Computed values

According to r²SCAN+D3(BJ), orthorhombic Bi₂S₃ has a lattice constant a of 11.36 Å, a lattice constant b of 3.982 Å, a lattice constant c of 11.07 Å, a density of 6.820 g/cm³, a mean distance to the nearest neighbour of 2.653 Å and a shortest distance from Bi to its first shell of neighbours of 2.607 Å. Experimentally, it has a = 11.345, b = 3.994, c = 11.193 Å (diffraction, on the paper's own axes) and a density of 6.78 g/cm³ (bismuthinite). At the DFT-LDA level, pyrochlore Zr₂Lu₂O₇ (space group Fd3̄m, #227) shows an energy of formation of -3.8 eV per atom. At the DFT (PBEsol) level, monoclinic NbBiO₄ (space group C2, #5) (at the lattice parameters of BiVO₄) shows an onset of strong absorption (10 per μm) of 4.036 eV, a reflectance at 589 nm of 18.53 %, a refractive index at 589 nm of 2.512, an extinction coefficient at 589 nm of 0.000, a refractive index at 193 nm of 2.399 and an extinction coefficient at 193 nm of 1.562. According to HISS, tetragonal WNb₂ (space group I4/mmm, #139) has a calculated band gap of 0.0 eV. At the DFT (r2SCAN) level, trigonal Ga₆PAs₄Sb (space group P3m1, #156) (remark: without LO-TO splitting) shows a top optical phonon of 355 cm⁻¹. At the DFT (PBEsol) level, monoclinic LaSrN₄ (space group C2, #5) shows a volume of 15 Å³ per atom. According to DFT (PBEsol), monoclinic Cu₂NaK₃As₂ (space group Pm, #6) has a calculated band gap of 0.9 eV. At the MACE-MPA-0 (machine-learned potential) level, Ti4BO (space group P2/m) shows a shear modulus (Hill average) of 51.71 GPa, a Young's modulus (Hill average) of 136.9 GPa, a Poisson's ratio (Hill average) of 0.323, a longitudinal speed of sound in a polycrystal of 6.550 km/s, a transverse speed of sound in a polycrystal of 3.346 km/s and an elastic Debye temperature of 473.7 K.